Computed values

Q: What does rVV10 give for Ti2Te5S (Pm, No. 6)?
A: The density of states within about 0.4 eV of the Fermi level is 0.366 states/eV per atom, the highest zone-centre vibration of the computed cell is 312.7 cm⁻¹ and the energy of mixing from TiS3 and TiTe3 in the P21/m structure is 23.13 meV/atom.

Q: What does HSE12 give for TaHfC2 (R3m, No. 160)?
A: The volume is 12.0 Å³ per atom.

Task: estimate the r2SCAN+SOC result for Hf2PdAu3 (P4mm, No. 99).
Answer: calculated band gap 0.00 eV

Q: What does PBEsol give for Ag2HgSiS4 (I-42m) (remark: doubtful)?
A: The static dielectric constant is 13.9.

Q: What does r2SCAN give for SiO2 (silicon(IV) oxide) (Pnma, No. 62)?
A: The density is 3.959 g/cm³, the mean distance to the nearest neighbour is 1.763 Å, the lattice constant a is 8.662 Å, the lattice constant b is 2.670 Å, the lattice constant c is 4.359 Å and the mean distance from the Si site to its 7 nearest neighbours is 1.909 Å.
In the lab, SiO2 (amorphous, quartz glass) shows a density of 2210 kg/m³ (293 K).

Task: estimate the sX-LDA result for GaBP2 (P3m1) (+1.6% biaxial strain in the (10-10) plane).
Answer: calculated band gap 0.42 eV

Task: estimate the PBEsol result for Sc2Co2MnFeGe4 (C222, No. 21) (remark: not the ground state).
Answer: density of states within about 0.4 eV of the Fermi level 0.788 states/eV per atom, spin polarisation near the Fermi level -14.96 %, shear modulus (Hill average) 59.72 GPa, Young's modulus (Hill average) 157.4 GPa, highest zone-centre vibration of the computed cell 354.2 cm⁻¹ and largest spin moment on one atom 2.214 μB

Task: estimate the HSE06 result for CaSn2S3 (I4/mmm, No. 139).
Answer: formation energy -0.98 eV per atom

Q: What does HISS give for AgAuCuNbTe4 (P222, No. 16)?
A: The volume is 30.6 Å³ per atom.

Task: estimate the PBEsol result for bromellite (beryllium monoxide) (+1% equibiaxial strain in (10-10)).
Answer: volume 7.0 Å³ per atom
Experimentally, unstrained BeO (P63mc) has a volume of 6.90 Å³/atom (diffraction).

Q: What does HSE06 give for MoSiGe (P3212)?
A: The lattice constant a is 4.674 Å, the lattice constant c is 6.652 Å, the density is 7.785 g/cm³, the mean distance to the nearest neighbour is 2.590 Å, the shortest distance from Si to its first shell of neighbours is 2.589 Å and the longest distance from Si to its first shell of neighbours is 2.711 Å.

Task: estimate the HSE06 result for Ca4Bi6O13 (Amm2, No. 38) (under 10 GPa).
Answer: lattice constant a 7.050 Å, lattice constant b 16.58 Å, lattice constant c 5.728 Å, density 8.049 g/cm³, mean distance to the nearest neighbour 2.114 Å and shortest distance from O to its first shell of neighbours 2.010 Å
In experiments on Ca4Bi6O13 (Amm2), a = 7.206 Å (X-ray diffraction, on the paper's own axes).